DFT (PBE) gives WSiC2 (P3m1) (-2.4% biaxial strain in the (10-10) plane) a cell volume per atom of 11.4 A^3/atom.
PET-OMAD-S+D3(BJ) (machine-learned potential) predicts that PtSn2S4Se2 (#156) (P = 4 GPa) has a cell volume per atom of 18.8 A^3/atom.
r2SCAN meta-GGA gives Al2B3Sb5 (#160) a cell volume per atom of 22.5 A^3/atom.
r2SCAN meta-GGA predicts that GeZn2O3 (#156) has a cell volume per atom of 13.5 A^3/atom.
r2SCAN meta-GGA predicts that BaLiH3 (#221) has a cell volume per atom of 12.8 A^3/atom.
PET-OMat-S (machine-learned potential) gives CoLi2Cl4 (#65) ([100] axis strained uniaxially by +1.6%) a cell volume per atom of 19.6 A^3/atom.
rev-vdW-DF2 predicts that CoSbO3 (#99) has a cell volume per atom of 12.6 A^3/atom.
r2SCAN meta-GGA gives beta-Y2Si2O7 (#12) ([001] axis strained uniaxially by +3%) a cell volume per atom of 13.2 A^3/atom. Experimentally, unstrained Y2Si2O7 (C2/m) has a volume of 12.91 Å³/atom (100 K, diffraction).